Computed values

DFT (r2SCAN) predicts that BaPtI6 (R-3) has a volume per atom of 41.6 Å3/atom.
DFT (r2SCAN) gives rock-salt YN (Fm-3m) a theoretical Eg^dir of 0.98 eV. Experiment gives it a smallest direct gap of 1.45 eV (powder, optical absorption edge).
DFT (r2SCAN) predicts that Fe4Ir (R-3m) has a magnetic moment of 2.43 μB/atom.
DFT (r2SCAN) predicts that EuNi2Ga3 (#191) has a crystal density of 8.23 g/cm^3, an energy above the lowest-energy combination of other phases of 75 meV per atom, a cohesive energy (E_coh) of 3.81 eV per atom and a N(EF) of 0.85 per eV per atom.
DFT (r2SCAN) gives Y2HfO5(100) surface (#63) a surface energy σ of 0.97 J/m².
DFT (r2SCAN) predicts that Y3Ni2Si2(210) surface (#57) has a workfunction of 3.44 eV.
r2SCAN+rVV10 gives V2O5 (C2/m) a bulk modulus of 78 GPa. In experiments on V2O5 (Pmmn), the bulk modulus is 50 GPa.
DFT (r2SCAN) gives ZrTi2Ni(110) surface (#63) (no spin) a workfunction of 3.62 eV.
GW (G0W0@r2SCAN) predicts that Mg4ZnO5 (C2/m) has a theoretical band-gap energy of 6.48 eV.
r2SCAN+rVV10 predicts that the (213) surface of LiBiF4 (I41/a) has a surface energy σ of 0.58 J/m².
r2SCAN+rVV10 predicts that Ag2SnTeS2 (#36) has a bulk modulus of 51 GPa.
r2SCAN+rVV10 gives the (0001) surface of Dy5Pb3N (P63/mcm) a workfunction of 3.06 eV.
hybrid DFT (HSE06) gives chalcopyrite cadmium germanium arsenide (#122) a theoretical Eg^dir of 0.44 eV, a crystal density of 5.49 g/cm^3 and an energy above the lowest-energy combination of other phases of -24 meV per atom. Experimentally, it has a band gap of 0.53 eV (0 K) and a density of 5.6 g/cm³ (chalcopyrite, pycnometric).
DFT (r2SCAN) predicts that TiCoRuAl (F-43m) has a theoretical Eg^dir of 0.15 eV.
revTPSS predicts that Pd7Zn (#225) has a magnetic moment of 0.00 μB/atom.
DFT (r2SCAN) predicts that NaRhTe2 (P-3m1) has an E_f of -0.71 eV per atom.
DFT (r2SCAN) gives the (10-11) surface of LaMg2Ni9 (R-3m) a surface energy σ of 1.76 J/m².
DFT (r2SCAN) gives Ag2CdSnTe3S (#8) a magnetic moment of 0.00 μB/atom.
DFT-PBEsol predicts that the (21-30) surface of Sc6FeAs2 (P-62m) (no spin) has a surface energy σ of 1.22 J/m².
DFT (r2SCAN) predicts that B2 cobalt aluminide(210) surface (#221) has a surface energy σ of 2.67 J/m².
hybrid DFT (HSE06) gives NaBaBi (P-62m) a theoretical band-gap energy of 0.84 eV.
r2SCAN+rVV10 predicts that ordered AlSb0.5P0.5 (#122) has a shear modulus of 41 GPa and a Young's modulus E of 103 GPa.
DFT (r2SCAN) predicts that Y4Co3Ga16 (#123) has a shear modulus of 65.5 GPa and a Young's modulus E of 160 GPa.
r2SCAN+rVV10 gives BaCaMgAs2(001) surface (#36) (remark: may be polar) a surface energy σ of 0.76 J/m².